ordered W0.5Mo0.5S2 [No. 164], -0.5% biaxial strain in the (0001) plane / GFN1-xTB (tight binding) (remark: doubtful: it relaxed to a cell whose proportions differ from the given one's by over 8%) / V/N: 17.1 Å³/atom
TaW2Nb [F-43m] / PBE+SOC / V/N: 16.9 Å³/atom
ordered Hf0.25Zr0.25Ti0.5S2 [No. 35] / PBE / V/N: 21.5 Å³/atom
ordered ReSe1.5Te0.5 [No. 164] / optB86b-vdW / V/N: 21.2 Å³/atom
GaAl2As3 [No. 44] / PET-OMAD-S (machine-learned potential) / V/N: 22.9 Å³/atom
In3NSb2 [No. 71] / LDA / V/N: 22.4 Å³/atom
TiHfCN [No. 123] / SevenNet-l3i5 (machine-learned potential) / V/N: 11.2 Å³/atom
MgZn3O4 [Cm], +2% uniaxial strain along [001] / SevenNet-0 (machine-learned potential) / V/N: 12.4 Å³/atom
SmCo2Ge2 [No. 139] / MACE-MPA-0 (machine-learned potential) / V/N: 16.3 Å³/atom
Cs4Au6S5 [No. 157], at 2 GPa / PBEsol / V/N: 28.6 Å³/atom; vs measured: Cs4Au6S5 (P31m) at ambient pressure: volume = 32.04 Å³/atom (diffraction)
ScAlBN3 [No. 156] / PBE / V/N: 10.4 Å³/atom
Pb3HfZr2O9 [No. 65] / PBEsol / V/N: 14.1 Å³/atom